{"formula": "full-Heusler Rh₂MnGe", "xc": "DFT (r2SCAN)", "modulus of rigidity [GPa]": 65, "Young's modulus E [GPa]": 178}
{"formula": "LaGaSe2", "sg": "Pm", "xc": "G₀W₀@r2SCAN", "bandgap calculated with G0W0 [eV]": 1.08}
{"formula": "NbAs", "sg": "I4₁md", "case": "(103) face", "xc": "DFT (r2SCAN)", "surface formation energy [J/m²]": 2.0}
{"formula": "LiCaAlF6", "sg": "P-31c", "xc": "r2SCAN+rVV10", "enthalpy of formation [eV/atom]": -3.9}
{"formula": "KSrP", "sg": "Pnma", "xc": "hybrid DFT (HSE06)", "computed bandgap energy [eV]": 2.2}
{"formula": "SiBr3F", "sg": "Pnma", "xc": "DFT (r2SCAN)", "magnetic moment per atom [μ_B/atom]": 0.0}
{"formula": "BiInTe₂", "sg": "R3m", "xc": "DFT (PBEsol)", "enthalpy of formation [eV/atom]": -0.2}
{"formula": "Y4GaSe3", "sg": "Pm-3m", "case": "(100) surface", "xc": "DFT (r2SCAN)", "surface formation energy [J/m²]": 0.7}
{"formula": "ZnGa₂O₄", "sg": "R3̄", "observed": "ZnGa2O4 (Fd-3m): Young's modulus = 227 GPa (polycrystal)", "xc": "DFT (r2SCAN)", "modulus of rigidity [GPa]": 35, "Young's modulus E [GPa]": 96}
{"formula": "Cu2CdIn2Se5", "sg": "Cm", "xc": "DFT (r2SCAN)", "modulus of rigidity [GPa]": 21, "Young's modulus E [GPa]": 56}
{"formula": "FeB₂", "sg": "Pnma", "xc": "r2SCANh", "enthalpy of formation [eV/atom]": 0.0}
{"formula": "ScIr₂Ga₇", "sg": "I4/mmm", "xc": "DFT (r2SCAN)", "elongation of the crystal's equilibrium form": 1, "equilibrium crystal shape (ECS) flatness": 1.036, "dominant facet family's share of the equilibrium crystal shape (ECS) area [%]": 28, "Wulff-averaged surface energy [J/m²]": 1.17, "energy of formation for a particle 5 nanometres in size [eV/atom]": -0.348, "sphericity Ψ of the equilibrium particle shape": 0.96}
{"formula": "Cu₂HgGeSeS₃", "sg": "Cm", "case": "(010) face", "xc": "DFT (r2SCAN)", "remark": "on (010), next to Cu, Hg and S", "r2SCAN energy of H₂ fragments coadsorbed on neighboring sites [eV]": 0.04}
{"formula": "SrThN2", "sg": "R-3m", "xc": "a search for surface states (r2SCAN)", "computed band gap narrowing due to unoccupied surface states [eV]": 0.00, "computed extent of occupied surface states into the band gap [eV]": 0.00, "computed combined extension of occupied and unoccupied surface states into the gap [eV]": 0.00}
{"formula": "YPtSb", "sg": "F4̄3m", "case": "(100) face", "xc": "r2SCAN+rVV10", "remark": "may be polar", "surface formation energy [J/m²]": 1.5}
{"formula": "Pd3Te", "sg": "I-4", "xc": "DFT (r2SCAN)", "magnetic moment per atom [μ_B/atom]": 0.0}
{"formula": "α-Bi2O2(SeO3)", "sg": "Aem2", "xc": "r2SCAN+rVV10", "self-trapped hole (STH) level above E_v [eV]": 1.19, "hole self-trapping energy [eV]": 0.42}
{"formula": "Ti₆O", "sg": "P3̄1m", "xc": "DFT (r2SCAN)", "magnetic moment per atom [μ_B/atom]": 0.0}
{"formula": "ordered Ga₀.₅Al₀.₅N", "sg": "P3m1", "xc": "r2SCAN+rVV10", "density [g/cm3]": 4.77, "energy relative to the most stable decomposition products [meV per atom]": 8, "energy of cohesion [eV/atom]": 5.28}
{"formula": "Fe₅Ga", "sg": "Cmmm", "case": "(010) face", "xc": "DFT (r2SCAN)", "oxygen adsorption energy calculated with the r²SCAN functional [eV]": -1.108}
{"formula": "Ba3Au2", "sg": "R-3", "xc": "DFT (PBEsol)", "V/N [Å³ per atom]": 36}
{"formula": "beta-GeS₂", "sg": "P2₁/c", "case": "phosphorus-on-germanium substitution", "xc": "the study of a defect (r2SCAN+rVV10, against HSE06's band edges)", "defect formation enthalpy at mid-gap E_F under the growth conditions most favourable to the defect [eV]": 0.40}
{"formula": "Pr₂CoN₃", "sg": "Immm", "xc": "r2SCAN+rVV10", "remark": "4f moments left out", "magnetic moment per atom [μ_B/atom]": 0.4}
{"formula": "Sr₂₄CoIr₇O₄₈", "sg": "P1̄", "xc": "DFT (r2SCAN)", "compression modulus [GPa]": 105}
{"formula": "Mn₅Co₆Ga", "sg": "Immm", "case": "(100) face", "xc": "DFT (r2SCAN)", "surface formation energy [J/m²]": 2.3}
{"formula": "Sr₃Al₅", "sg": "P6₃/mmc", "xc": "DFT (r2SCAN)", "density [g/cm3]": 3.13, "energy relative to the most stable decomposition products [meV per atom]": 1, "energy of cohesion [eV/atom]": 3.21, "N(E_F) [per eV per atom]": 0.35}
{"formula": "LaBi3Se6", "sg": "P21/m", "xc": "hybrid DFT (HSE06)", "computed lowest direct bandgap [eV]": 1.61}
{"formula": "B2 YAu", "sg": "Pm3̄m", "case": "(111) face", "xc": "DFT (r2SCAN)", "work function φ [eV]": 3.0}
{"formula": "Cd3ZnS4", "sg": "I-42m", "case": "neutral Zn vacancy, Zn-rich", "xc": "r2SCAN+rVV10", "energy of formation [eV]": 4.5}
{"formula": "Sr8Cu7HgF32", "sg": "Immm", "xc": "r2SCAN+U", "enthalpy of formation [eV/atom]": -3.1}
{"formula": "Nb₄Au", "sg": "Fmmm", "xc": "DFT (r2SCAN)", "computed bandgap energy [eV]": 0.0}
{"formula": "BaCN₂", "sg": "R3̄m", "xc": "hybrid DFT (HSE06)", "V/N [Å³ per atom]": 20}